Calculated properties

[optB88-vdW] ordered InTe0.5Se0.5 (space group R3m): elastic stiffness c44 = 12.02 GPa
[MACE-MPA-0 (machine-learned potential)] ordered Mg0.25Zn0.75O (space group P3m1): elastic stiffness c44 = 37.74 GPa
[PET-MAD-S 1.6 (machine-learned potential)] Tl2CdTiTe4 (space group I-42m): elastic stiffness c44 = 10.73 GPa, isotropic Poisson ratio (VRH) = 0.288, aggregate compressional wave velocity V_P = 2.347 km/s, polycrystalline transverse sound velocity = 1.280 km/s, elastic Debye temperature θ_D = 132.8 K
[MACE-MPA-0+D3(BJ) (machine-learned potential)] ZrPtS4 (space group P-3m1): elastic stiffness c44 = 9.54 GPa, isotropic Poisson ratio (VRH) = 0.259
[Stillinger-Weber (force field)] ordered Zn0.5Hg0.5Te (space group P3m1): elastic stiffness c44 = 13.67 GPa, isotropic Poisson ratio (VRH) = 0.341, aggregate compressional wave velocity V_P = 3.179 km/s, polycrystalline transverse sound velocity = 1.563 km/s, elastic Debye temperature θ_D = 166.5 K
[PET-OMat-S (machine-learned potential)] Co2NiRu (space group P4/mmm): elastic stiffness c44 = 140.8 GPa, isotropic Poisson ratio (VRH) = 0.260, aggregate compressional wave velocity V_P = 5.583 km/s, polycrystalline transverse sound velocity = 3.181 km/s, elastic Debye temperature θ_D = 463.4 K
[EAM (force field)] TaZr (space group P-3m1) (remark: doubtful: it relaxed to a cell whose proportions differ from the given one's by over 8%): elastic stiffness c44 = 25.58 GPa, isotropic Poisson ratio (VRH) = 0.420
[PET-MAD-S 1.6 (machine-learned potential)] Cd2PbSe3 (space group P-3m1): elastic stiffness c44 = 30.79 GPa, isotropic Poisson ratio (VRH) = 0.304, aggregate compressional wave velocity V_P = 3.581 km/s, polycrystalline transverse sound velocity = 1.901 km/s, elastic Debye temperature θ_D = 216.4 K
[rigid-ion Morse (force field)] SnSiO4 (space group I-4m2): elastic stiffness c44 = 10.83 GPa, isotropic Poisson ratio (VRH) = 0.411, aggregate compressional wave velocity V_P = 7.010 km/s, polycrystalline transverse sound velocity = 2.726 km/s, elastic Debye temperature θ_D = 412.7 K
[PET-OMat-S (machine-learned potential)] C3Ge4Si7 (space group R3m): elastic stiffness c44 = 51.02 GPa, isotropic Poisson ratio (VRH) = 0.270, empirically predicted hardness H_V = 7.825 GPa, aggregate compressional wave velocity V_P = 6.588 km/s, polycrystalline transverse sound velocity = 3.697 km/s, elastic Debye temperature θ_D = 482.4 K
[SevenNet-l3i5 (machine-learned potential)] HfSiC2 (space group P3m1): elastic stiffness c44 = 7.16 GPa, isotropic Poisson ratio (VRH) = 0.393
[WC] rock-salt NTi: elastic stiffness c44 = 169.6 GPa, isotropic Poisson ratio (VRH) = 0.226, aggregate compressional wave velocity V_P = 10.14 km/s, polycrystalline transverse sound velocity = 6.033 km/s, elastic Debye temperature θ_D = 941.8 K; vs observed: C44 = 170 GPa (cubic), Poisson's ratio = 0.22 (ceramic), longitudinal speed of sound = 9.4 km/s (Brillouin scattering), transverse speed of sound = 5.72 km/s (Brillouin scattering), Debye temperature = 636 K (B1, calorimetric, computed per mole of metal atoms, not per mole of all atoms, low-temperature specific heat)
[PBE] rock-salt ZrC (space group Fm-3m): elastic stiffness c44 = 153.1 GPa, isotropic Poisson ratio (VRH) = 0.205, aggregate compressional wave velocity V_P = 8.195 km/s, polycrystalline transverse sound velocity = 4.992 km/s, elastic Debye temperature θ_D = 696.8 K; vs observed: C44 = 160 GPa (roughly, at room temperature, from phonon dispersion curves), Poisson's ratio = 0.19 (298 K), longitudinal speed of sound = 8.24 km/s (298 K), Debye temperature = 700 K (from elastic constants, per gram-atom basis, average or preferred value)
[MACE-MPA-0 (machine-learned potential)] O6TeY2 (space group R-3): elastic stiffness c44 = 35.58 GPa, isotropic Poisson ratio (VRH) = 0.013, aggregate compressional wave velocity V_P = 3.858 km/s, polycrystalline transverse sound velocity = 2.710 km/s, elastic Debye temperature θ_D = 336.2 K
[MACE-MPA-0 (machine-learned potential)] GeIr6SiTa (space group P-6): elastic stiffness c44 = 66.38 GPa
[MACE-MPA-0 (machine-learned potential)] Ag2AlCu (space group P4/mmm): elastic stiffness c44 = 50.19 GPa, isotropic Poisson ratio (VRH) = 0.349, aggregate compressional wave velocity V_P = 4.221 km/s, polycrystalline transverse sound velocity = 2.031 km/s, elastic Debye temperature θ_D = 272.2 K